Calculated properties

With DFT-PBEsol, we obtain for MgZn5O6 in No. 156 (-2% biaxial strain in the (0001) plane) a hole mass (harmonic mean over directions) of 0.589 m_e, an energy relative to the unstrained cell of 6.756 meV/atom and a mean in-plane stress, positive in tension of -4.439 GPa. With DFT (LDA), we obtain for MgZnO2 in No. 26 (+0.8% uniaxial strain along [100]) an energy relative to the unstrained cell of 0.287 meV/atom and a uniaxial stress, positive in tension of 0.987 GPa. With DFT-PBEsol, we obtain for ScAlO3 (scandium orthoaluminate) in No. 155 a volume of 10.1 Å³ per atom. As measured, ScAlO3 (Pnma) has a volume of 9.30 Å³/atom (293 K, diffraction). With MACE-MPA-0 (machine-learned potential), we obtain for Sn3SiO8 in No. 148 (+3% uniaxial strain along [11-20]) a volume of 10.5 Å³ per atom. With DFT-PBE, we obtain for a sheet of SnZrSe2Te2 (remark: doubtful) a work function of 5.42 eV. Calculations on MgFeO2 in Pmmm (+1% biaxial strain in the (001) plane) with DFT-PBEsol yield a net moment of 0.00 μB per atom. With PET-OMat-S (machine-learned potential), we obtain for RuV4TaO12 in Cmmm a shear modulus (Hill average) of 96.90 GPa, a Young's modulus (Hill average) of 250.6 GPa, a Poisson's ratio (Hill average) of 0.293, a longitudinal speed of sound in a polycrystal of 7.562 km/s, a transverse speed of sound in a polycrystal of 4.090 km/s and an elastic Debye temperature of 614.9 K. Calculations on Ba2TiSnO6 in Pmm2 with DFT-PBE yield a lattice constant a of 4.110 Å, a lattice constant b of 8.165 Å, a lattice constant c of 4.195 Å, a density of 6.336 g/cm³, a mean distance to the nearest neighbour of 2.155 Å and a shortest distance from Sn to its first shell of neighbours of 2.055 Å. Calculations on Fe2Co3Pt3 in P-4m2 with DFT-PBE yield a net moment of 1.50 μB per atom. Calculations on PbTe (lead(II) telluride) in No. 194 with B3LYP yield a calculated band gap of 1.99 eV. In experiments on PbTe (face-centred cubic), the band gap is 0.29 eV. With DFT-PBE, we obtain for SiO2 (silicon dioxide) in No. 5 a calculated smallest direct gap of 5.650 eV. In experiments on SiO2 (P42/mnm), the optical gap is 8.75 eV (single crystal, 290 K, optical absorption threshold). Calculations on Cs2PbSnCl6 in No. 123 with DFT-PBE yield a mean electron mass of 0.25 electron masses. Calculations on PtPb2 in No. 164 (on the lattice of PtSb2) with PBE+D3(BJ) yield a lowest optical phonon at the zone centre (negative if imaginary) of 99.75 cm⁻¹. With DFT-PBEsol, we obtain for B3ScAl2N6 in No. 157 (remark: doubtful) a hole mass (harmonic mean over directions) of 2.823 m_e. Calculations on Al2SeS in No. 160 with PBE+D3(BJ) (remark: without LO-TO splitting) yield a top optical phonon of 478 cm⁻¹. With DFT-PBEsol, we obtain for ZrPtGe in No. 216 a mean electron mass of 1.08 electron masses. Calculations on Sn2Ge2SeTe3 in Cm (-1% uniaxial strain along [001]) with DFT-PBE (remark: doubtful: the gap is so narrow that the bands may be inverted) yield a mean electron mass of 0.29 electron masses. Calculations on Mn5Fe5B4Si2 in Cm with DFT-PBEsol yield a density of states within about 0.4 eV of the Fermi level of 0.832 states/eV per atom, a spin polarisation near the Fermi level of -4.82 % and a largest spin moment on one atom of 1.887 μB. Calculations on Cr2S3 (dichromium trisulfide) in No. 148 with MACE-MPA-0 (machine-learned potential) (remark: without LO-TO splitting) yield a top optical phonon of 299 cm⁻¹. In the lab, it shows a highest zone-centre phonon of 363.5 cm⁻¹ (powder, Raman). With rev-vdW-DF2, we obtain for MoSSe in P-6m2 a lattice constant a of 3.232 Å, a lattice constant c of 12.68 Å, a density of 5.992 g/cm³, a mean distance to the nearest neighbour of 2.475 Å, a shortest distance from Se to its first shell of neighbours of 2.526 Å and a longest distance from Se to its first shell of neighbours of 2.526 Å. With MACE-MPA-0 (machine-learned potential), we obtain for WCrO6 in No. 123 (remark: without LO-TO splitting) a top optical phonon of 700 cm⁻¹. Calculations on Pt3Ni12Al in No. 123 with DFT-PBE yield a largest spin moment on one atom of 0.760 μB. With MACE-MPA-0 (machine-learned potential), we obtain for Ru4CSi3 in No. 146 a volume of 12.7 Å³ per atom. Calculations on In3GaTe2Se2 in No. 156 (+1% uniaxial strain along [1-100], other dimensions held) with PBE+D3(BJ) yield an energy relative to the unstrained cell of 0.399 meV/atom and a uniaxial stress, positive in tension of 0.614 GPa.